First-principles data

[r2SCAN+U] Ni6OF10 (P-1): volume = 11.1 Å³ per atom
[r²SCAN] Ta2CrFeC3 (Cm): volume = 11.1 Å³ per atom
[r2SCAN+rVV10] RaTiO3 (P6_3/mmc): volume = 13.6 Å³ per atom
[r²SCAN] rock salt lanthanum monoxide (Fm-3m): volume = 17.1 Å³ per atom
[r²SCAN] β-copper aluminum dioxide: volume = 11.0 Å³ per atom [experimental value: CuAlO2 (R-3m): volume = 10.04 Å³/atom (diffraction)]
[HSEsol] CsPb2Nb3O10 (Pmc2_1): volume = 14.8 Å³ per atom
[r²SCAN] Ta4GeC2Sb2 (P6_3/mmc): volume = 17.3 Å³ per atom
[r²SCAN] Hf2Nb3Ge4 (Pnma): volume = 17.3 Å³ per atom
[r²SCAN] Ti3GeO8 (P4_122): volume = 11.2 Å³ per atom
[r2SCAN+rVV10] Pb2Bi2O4Te (I4/mmm): volume = 19.9 Å³ per atom
[r²SCAN] Ga12O17 (P-1): volume = 10.8 Å³ per atom
[SCAN] Be4ThN4 (I4/mcm): volume = 9.3 Å³ per atom
[r2SCAN+rVV10] Ca8(OH)14Te·H2O (P1): volume = 11.8 Å³ per atom
[r²SCAN] K2(NO2)(NO3) (C2), NM calculation: volume = 16.3 Å³ per atom
[r2SCAN+U] NiSc2HfO6 (R3): volume = 11.5 Å³ per atom
[r2SCAN+U] Sr3Fe2TiO9 (P4/mmm): volume = 11.6 Å³ per atom
[optB86b-vdW] CuTiSe2 (Pm): volume = 19.2 Å³ per atom
[r²SCAN] Na6Cu7O14 (C2/m): volume = 11.8 Å³ per atom
[r²SCAN] LaYO2 (P4mm): volume = 23.7 Å³ per atom
[r²SCAN] AuGa3As2Te2 (P-4m2): volume = 26.3 Å³ per atom
[r2SCAN+rVV10] Hg5Cd12GeSe6S12 (P1): volume = 26.0 Å³ per atom
[r²SCAN] Cu5S3 (P6_3/mmc): volume = 16.5 Å³ per atom
[r²SCAN] Ta4WC4 (P4/nmm): volume = 11.7 Å³ per atom
[r²SCAN] Ta18N29 (Cm), NM calculation: volume = 13.0 Å³ per atom